* CuBiO₂ (P6₃/mmc, no. 194): TASK average electron effective mass 0.46 m0
* beta-oxygen, (0001)-plane biaxial strain: +2%: HSE06+D3 crystallographic density D_x 1.351 g cm⁻³, strain along the (0001) plane normal -0.812 % [expt.: unstrained O2 (β, R-3m): density = 1.495 g/cm³ (crystallographic)]
* CsRbNaAs (P6₃mc, no. 186): HSE06 a 5.419 angstrom, c lattice constant 12.35 angstrom, crystallographic density D_x 3.344 g cm⁻³, mean nearest-neighbor separation 3.399 angstrom, shortest center-to-vertex distance in the Rb coordination polyhedron 3.603 angstrom, longest Rb bond length in the first coordination shell 4.386 angstrom
* SmTi₂AlN (P4/mmm, no. 123), at 3 gigapascals: PBEsol volume per atom 16.0 Å3/atom
* Au₂ZnO₄ (Fd3̄m, no. 227): revTPSS (remark: doubtful: a missing or small moment may come from starting with too little spin, or none) density of states within about 0.4 eV of the Fermi energy 1.047 states/eV per atom
* Pd₃Sn (P6₃/mmc, no. 194): PBEsol enthalpy of formation -0.51 eV atom⁻¹
* CsZnP (P6̄m2, no. 187): r2SCAN+D3(BJ) reciprocal of the direction-averaged inverse hole effective mass 0.263 m0
* Li2O (Pnma), at 8 GPa: MVS computed energy gap 8.14 eV [expt.: Li2O (Fm-3m) at ambient pressure: band gap = 8.0 eV]